CdZnSe2 (11-20) [No. 156], 8.1-Å-thick slab / HSE06@PBE / theoretical VBM–CBM gap 2.76 eV [expt.: bulk CdZnSe2 (alloy, F-43m): band gap = 2.1 eV (experimental value quoted from Adachi's 2009 compilation)]
Sn3S3Te2Se, 2D form / DFT (PBEsol) / theoretical VBM–CBM gap 0.15 eV
Pd (001) [No. 227], 6.6-Å-thick slab / r2SCAN meta-GGA / theoretical VBM–CBM gap 0.00 eV [expt.: bulk Pd (phase not stated): band gap = 0 eV (a metal, no gap)]
GeSb2Se4 [No. 160], 2D form, 1-layer slab / r2SCAN+rVV10 / theoretical VBM–CBM gap 0.27 eV
MgCd5O6 [No. 8] / HSE06 hybrid DFT / theoretical VBM–CBM gap 1.47 eV
ScInN2 [Pmmn] / DFT (PBEsol) / theoretical VBM–CBM gap 1.72 eV
cristobalite SiO2 (001) [No. 92], 8.8-Å-thick slab / r2SCAN meta-GGA / theoretical VBM–CBM gap 4.16 eV [expt.: bulk SiO2 (phase not stated): band gap = 9.0 eV (indirect)]
GeCSi10 [No. 8] / r2SCAN meta-GGA / theoretical VBM–CBM gap 0.53 eV